Crystal, Space group, Method, Remark, Volume per atom [Å³/atom], observed
Ga2S3, No. 109, PBEsol, -, 24.0, "Ga2S3 (Cc): volume = 21.34 Å³/atom (294 K, diffraction)"
ScAgAl, No. 38, PBEsol, doubtful: it relaxed to a cell whose proportions differ from the given one's by over 8%, 18.3, -